ZnSiN2 [R-3m], +1% uniaxial strain along [11-20] by PBEsol on HSE06 bands+SOC (remark: doubtful) → orientation-averaged electron mobility at 300 K 138.4 cm² V⁻¹ s⁻¹, electron mobility parallel to the applied stress at 300 K 149.2 cm² V⁻¹ s⁻¹, mean transverse electron mobility (⊥ to the loading axis, 300 K) 133.1 cm² V⁻¹ s⁻¹
orthorhombic Pt2CaSrGe6 [Amm2], at the lattice parameters of BaSrPt2Ge6 by PET-OMat-S (machine-learned potential) → frequency of the lowest Γ-point optical mode (negative values denote imaginary frequencies) 64.56 cm⁻¹
orthorhombic Nb2BC [Amm2] by HSE → average volume per atom 10.8 Å^3/atom
monoclinic GaAlTe3 [Cc], -2% isotropic strain within the (100) plane by HSE12s → calculated band gap 1.20 eV
hexagonal ZnIrLa [P-6m2] by r²SCAN → cell parameter a 4.333 Å, lattice parameter c 4.057 Å, density ρ 9.985 g/cm^3, average distance from each atom to its closest neighbor 2.741 Å
Li2Zn2AsP [Cm], -1.2% uniaxial strain along [100] by r2SCANh → calculated minimum direct band gap 1.786 eV
Ba3Pb2SnS6 [C2] by GGA-PBEsol → average volume per atom 28.5 Å^3/atom
tetragonal Sn2Rh [I4/mcm] by HISS → average volume per atom 19.1 Å^3/atom [measured: volume 19.37 Å³/atom (diffraction)]